Computed values

ZrNbCN (space group P4/mmm, No. 123), +1.2% (001) biaxial strain by PBEsol (remark: without LO-TO splitting) => highest zone-center phonon frequency 619 cm-1
AlSc4InN6 (space group C2/m, No. 12) by PBEsol (remark: without LO-TO splitting) => highest zone-center phonon frequency 639 cm-1
MgInAlO4 (space group R3m), +2% uniaxial strain along [1-100] by SevenNet-0 (machine-learned potential) (remark: without LO-TO splitting) => highest zone-center phonon frequency 672 cm-1
B2 TiAu by PBEsol (remark: without LO-TO splitting) => highest zone-center phonon frequency 139 cm-1
cubic ZnS, +2% axial strain in the [111] direction by PBEsol (remark: without LO-TO splitting) => highest zone-center phonon frequency 277 cm-1; vs experiment: unstrained ZnS (F-43m): highest zone-centre phonon = 277.5 cm⁻¹ (16 K, Raman scattering)
LiAgSnSb2 (space group P-4m2) by PET-OMat-S (machine-learned potential) (remark: without LO-TO splitting) => highest zone-center phonon frequency 226 cm-1
Mg2SnSiO6 (space group R3, No. 146), using the Mg2GeSiO6 cell parameters by PBE (remark: without LO-TO splitting) => highest zone-center phonon frequency 738 cm-1
Pb2In2O5 (space group Ima2, No. 46) by PBE+D3 (remark: without LO-TO splitting) => highest zone-center phonon frequency 595 cm-1
Sn2Si5 (space group Imma, No. 74) by PET-OMat-S (machine-learned potential) (remark: without LO-TO splitting) => highest zone-center phonon frequency 496 cm-1
magnesite (MgCO3) (space group R-3c) by RPBE (remark: without LO-TO splitting) => highest zone-center phonon frequency 1405 cm-1; vs experiment: highest zone-centre phonon = 1446 cm⁻¹ (single crystal, Raman)
Sc2CS (space group P3m1) by PBEsol (remark: doubtful; without LO-TO splitting) => highest zone-center phonon frequency 655 cm-1
WO3 (space group P-42_1m, No. 113) by PBE (remark: without LO-TO splitting) => highest zone-center phonon frequency 1015 cm-1
Na3As-type Li3P, +3% (0001) biaxial strain by PBE+D3 (remark: without LO-TO splitting) => highest zone-center phonon frequency 504 cm-1
In2AlAs3 (space group P3m1, No. 156), using the In2AlP3 cell parameters by PBEsol (remark: without LO-TO splitting) => highest zone-center phonon frequency 391 cm-1
RbYS2 (space group R-3m, No. 166), +1% (11-20) biaxial strain by PBEsol (remark: without LO-TO splitting) => highest zone-center phonon frequency 269 cm-1
Sr2CrVO6 (space group P4/mmm, No. 123) by PET-OMat-S (machine-learned potential) (remark: not the ground state; without LO-TO splitting) => highest zone-center phonon frequency 677 cm-1